hexagonal AsHNiZr (P-6m2) was studied in r²SCAN, where its volume equals 12.2 Å3/atom. orthorhombic NO7TiV (Pmmn) was studied in r2SCAN+rVV10, where its volume equals 13.9 Å3/atom. monoclinic AsBiS3 (P2_1/m) was studied in r2SCAN+rVV10, where its volume equals 24.2 Å3/atom. Within r²SCAN, monoclinic Au2O5Ru (P2_1/c) is found to have a volume of 12.2 Å3/atom. B3 magnesium telluride was studied in r²SCAN, where its volume equals 33.8 Å3/atom. Experiment gives MgTe (P63mc) a volume of 32.42 Å³/atom (diffraction). tetragonal MnO4Pt (I4_1md) was studied in BEEF-vdW, where its volume equals 10.5 Å3/atom. orthorhombic MnO4Ti (Pmn2_1) was studied in r²SCAN, where its volume equals 9.8 Å3/atom. orthorhombic CrF8Sr3 (Immm) was studied in r2SCAN+U, where its volume equals 15.1 Å3/atom. Within r²SCAN, orthorhombic MoP2Ru3 (Pmc2_1) is found to have a volume of 13.3 Å3/atom. Within r2SCAN+U, monoclinic La2MnO6Sr (C2) is found to have a volume of 14.6 Å3/atom. Within r2SCAN+rVV10, triclinic Bi4O5S (P-1) is found to have a volume of 17.6 Å3/atom. tetragonal LaF (lanthanum monofluoride) (I4_1/amd) was studied in r2SCAN+rVV10, where its volume equals 23.5 Å3/atom. tetragonal CoHfS3 (P4/mmm) was studied in r2SCAN+rVV10, where its volume equals 15.6 Å3/atom. tetragonal CMn2N (P-4m2) was studied in r²SCAN, where its volume equals 10.9 Å3/atom. Within r²SCAN, monoclinic Ag2CuHf (P2_1/m) is found to have a volume of 17.0 Å3/atom. Within r2SCAN+rVV10, triclinic Na2Mg(SO3)2·2H2O (P-1) is found to have a volume of 11.1 Å3/atom.